First-principles data

K2BaMgP2O8 (space group No. 164), -1.5% biaxial strain in the (0001) plane, other dimensions held / PET-OMat-S+D3(BJ) (machine-learned potential) / energy relative to the unstrained cell: 4.510 meV/atom / mean in-plane stress, positive in tension: -3.752 GPa
ZrPtS2Se2 (space group Pm), on the lattice of TiPtS2Se2 / HSEsol / theoretical smallest direct gap: 1.091 eV
wurtzite SiGe (space group No. 186) / r2SCAN / bulk modulus: 84 GPa
LuAl3O6 (space group No. 146) / PBE (remark: without LO-TO splitting) / top optical phonon: 709 cm-1
SbTaO4 (space group Cmmm) / B3LYP / theoretical band gap: 2.25 eV; vs experiment: SbTaO4 (Pna21): band gap = 3.7 eV (powder, diffuse reflectance)
Zr2TiGeO8 (space group No. 8), at 20 GPa / LAK (remark: doubtful) / mean electron mass: 1.83 m_e
WTeO6 (space group No. 123), at 5 GPa / SevenNet-0 (machine-learned potential) / volume: 13.8 Å³/atom
Pt2GeSi (space group No. 26), +1.2% uniaxial strain along [001] / PBE / density of states within about 0.2 eV of the Fermi level: 0.232 states/eV per atom
BaCaHf2O6 (space group No. 44) / RPBE (remark: doubtful: it includes the strain energy of another functional's geometry) / energy of formation: -3.24 eV/atom
NbMoAs4 (space group Cm), -1.2% uniaxial strain along [010] / r2SCAN / volume: 17.5 Å³/atom
LiMnOF3 (space group No. 4) / PBE+U / largest spin moment on one atom: 3.130 μB
SrBaRu2O6 (space group No. 225), -1.5% biaxial strain in the (001) plane / SevenNet-0 (machine-learned potential) / volume: 12.9 Å³/atom